Computed values

Compound, Space group, Case, Method, Remark, Result, experiment
Tl-2212 (Ba₂CaCu₂Tl₂O₈), -, under 4 GPa, DFT (PBEsol), -, volume 13.9 Å3/atom, Ba2CaCu2Tl2O8 (I4/mmm) at ambient pressure: volume 14.52 Å³/atom (diffraction)
BaIrIn₂, Cmcm, -, r2SCAN meta-GGA, -, theoretical band gap 0.00 eV, -
MnAu2Ag6, P-1, -, HSE06 hybrid DFT, -, formation enthalpy -0.09 eV per atom, -
AuCuSe, Cmcm, in the unit cell of AuCuS, DFT (PBEsol), -, DOS within ~0.2 eV of EF 0.126 states/eV per atom, -
Cd₄S₂SeTe, P3m1, -3% [0001] uniaxial strain, DFT (PBEsol), -, lattice parameter along the a axis 4.315 Å; cell length c 13.56 Å; density ρ 5.469 g cm⁻³; ⟨dNN⟩ 2.570 Å; shortest Cd–X distance (X in the first shell) 2.514 Å; distance from Cd to its farthest first-shell neighbor 2.786 Å, -
CaRuO₄, I4₁/amd, "(001) biaxial strain, ε = -3%", r2SCAN meta-GGA, -, lattice parameter along the a axis 7.155 Å; cell length c 6.659 Å; density ρ 3.997 g cm⁻³; ⟨dNN⟩ 1.852 Å; shortest Ru–X distance (X in the first shell) 1.764 Å; distance from Ru to its farthest first-shell neighbor 1.764 Å, -
AgIn3Sb2Te2, P-4m2, -, r2SCAN meta-GGA, -, formation enthalpy -0.30 eV per atom, -
Pb₃ZnTe₄, R-3m, in the unit cell of Pb₃CdTe₄, HSE06 hybrid DFT, -, theoretical Eg^dir 0.988 eV, -
ZrCuGe, I4/mmm, -, HSE06 hybrid DFT, -, theoretical band gap 0.00 eV, -
Y4GeBiSe2, Imma, -2% biaxial strain in the (001) plane, r2SCAN meta-GGA, -, lattice parameter along the a axis 8.241 Å; unit-cell edge length b 8.273 Å; cell length c 12.01 Å; density ρ 6.453 g cm⁻³; ⟨dNN⟩ 2.893 Å; shortest Y–X distance (X in the first shell) 2.862 Å, -
MnNi₆Zn, P-6m2, -, r²SCAN-L, -, magnetization M 0.79 μB per atom, -
RbVBr₆, F-43m, -, DFT (PBEsol), -, volume 32.9 Å3/atom, -
TeS, P1, -, DFT (PBEsol), -, bulk modulus B 26 GPa, -
Sc₂PbSb, Cmcm, -, DFT (PBEsol), -, bulk modulus B 69 GPa, -
Ba3Tl2O6, I4/mmm, -, DFT-LDA, -, theoretical band gap 0.00 eV, -
CdHg3S4, R3m, -2.4% uniaxial strain along [11-20], Stillinger-Weber (force field), -, strain energy 3.578 meV/atom; stress along the uniaxial loading direction (positive for tension) -1.899 GPa, -
ZnGa₄As₄S, R3m, -, PET-OMAD-S (machine-learned potential), without LO-TO splitting, highest Γ-point phonon frequency 335 cm-1, -
Ba₄CdO₅, I4/m, -, HSE06 hybrid DFT, doubtful, direction-averaged hole mass mh (harmonic mean) 2.061 mₑ, -
Al₂GaP₂As, I4mm, -, LDA (VWN), -, DOS within ~0.2 eV of EF 0.436 states/eV per atom, -
PdSiTe, Pca2₁, -, r2SCAN meta-GGA, -, volume 20.2 Å3/atom, -
C6H16ClIN2Zn, C2/c, at 3 GPa, SevenNet-l3i5+D3(BJ) (machine-learned potential), -, volume 8.7 Å3/atom, "C6H16ClIN2Zn (C2/c) at ambient pressure: volume 10.90 Å³/atom (100 K, diffraction)"
Ga₄NAs₂Sb, R3m, -, PET-OMat-S (machine-learned potential), -, C44 27.97 GPa; VRH Poisson's ratio 0.343; vL (polycrystal) 4.060 km/s; polycrystalline shear wave velocity 1.985 km/s; θD from the mean sound velocity 236.5 K, -
rhombohedral LaAlO₃, -, -, MS1, -, volume 11.0 Å3/atom, volume 11.05 Å³/atom (diffraction)
Bi₂WO₆, C2/m, -3% [010] uniaxial strain, PET-OMat-S+D3(BJ) (machine-learned potential), -, strain energy 13.00 meV/atom; stress along the uniaxial loading direction (positive for tension) -9.822 GPa, -
ScHfTaO₆, P-31c, -, DD-r²SCANH, -, theoretical band gap 5.73 eV, -
Ta₃Co₅, Cmmm, under 8 GPa, HSE06 hybrid DFT, -, theoretical band gap 0.00 eV, -
Ca3BeN2O, P4/mmm, -, HSE06 hybrid DFT, -, θD from the mean sound velocity 566.6 K, -
Li2CaAg2As2, R-3m, -, HSE06 hybrid DFT, doubtful: it includes the strain energy of another functional's geometry, formation enthalpy -0.70 eV per atom, -
ScCl₃, P2₁/c, under 8 GPa, TM, -, direction-averaged hole mass mh (harmonic mean) 0.910 mₑ, -
Zr₂TiVS₈, P-3m1, under 1 GPa, BEEF-vdW, -, maximum local spin moment 1.164 μ_B, -
CaFeSn, P4/nmm, -, PBEsol+SOC, -, magnetization M 0.79 μB per atom, -
TiNi6Pb, P4/mmm, on the lattice of TiNi6Ge, BLYP, -, DOS within ~0.2 eV of EF 0.361 states/eV per atom, -